| crystal | space group | method | result | experiment |
|---|---|---|---|---|
| Sr2CrZn2As2O2 | I4/mmm | r2SCAN | E_AFM − EFM at the same geometry -119.7 meV per magnetic atom; Δ(E_AFM − EFM) per +1% volumetric strain 3.27 meV per magnetic atom; excess volume ΔV/V of the FM configuration over the antiparallel configuration 0.46 %; ratio of local moment magnitudes in the ferromagnetic state to those in the antiferromagnetic state 1.02; absolute change in E_AFM − EFM at ΔV/V = +1% 3.27 meV per magnetic atom; magnitude of the critical volume strain for the energy crossover of the two magnetic orderings 36.3 % | - |
| ZrLi2S3 | #12 | r2SCAN | magnetic moment 0.00 μB/atom | - |
| ZnSr2Ge2O7 melilite | - | r2SCANh | cell volume per atom 14.7 A^3/atom | volume = 14.84 Å³/atom (diffraction) |
| Au2PdO4 | #88 | HSE06 | computed band gap 1.47 eV | - |
| ZrVW8 | P4/n | PBE | crystal density 16.42 g/cm3; decomposition energy (negative if stable) 89 meV/atom; atomization energy per atom 7.86 eV per atom; density of states at the Fermi energy 0.47 per eV per atom | - |
| RbFeF4 (rubidium tetrafluoroferrate(III)) | #88 | r2SCAN+U | crystal density 3.40 g/cm3 | - |
| GaCu3Tl2Se4 | #132 | r2SCAN | magnetic moment 0.00 μB/atom | - |
| MnP | P213 | PBE | magnetic moment 0.00 μB/atom | MnP (B31, Pnma): saturation moment per atom = 0.6 μB (2S per Mn from saturation magnetization) |